LDA gives ordered Ga₀.₇₅Al₀.₂₅N in P3m1 (+1.2% biaxial strain in the (0001) plane) a mean atomic volume of 11.1 Å^3/atom.
SevenNet-0 (machine-learned potential) predicts that LaBaBS₄ in C2/m has a mean atomic volume of 24.8 Å^3/atom.
HSE06 gives Zn₂PdNi₂Ca in P3̄m1 a mean atomic volume of 16.2 Å^3/atom.
r²SCAN gives ordered In₀.₅Al₀.₅MoO₄ in P3̄m1 a mean atomic volume of 16.2 Å^3/atom.
LAK gives L12 Pd₃Ti (+3% uniaxial strain along [111]) a mean atomic volume of 16.0 Å^3/atom. As measured, unstrained Pd3Ti (Pm-3m) has a volume of 13.94 Å³/atom (diffraction).
SevenNet-l3i5 (machine-learned potential) predicts that Hf2MoN in Immm has a mean atomic volume of 15.9 Å^3/atom.
HSE06 gives Bi₃AuCu₂Sr₆ in Immm a mean atomic volume of 31.8 Å^3/atom.
WC gives ordered GaAs₀.₄Sb₀.₆ in R3m a mean atomic volume of 26.7 Å^3/atom.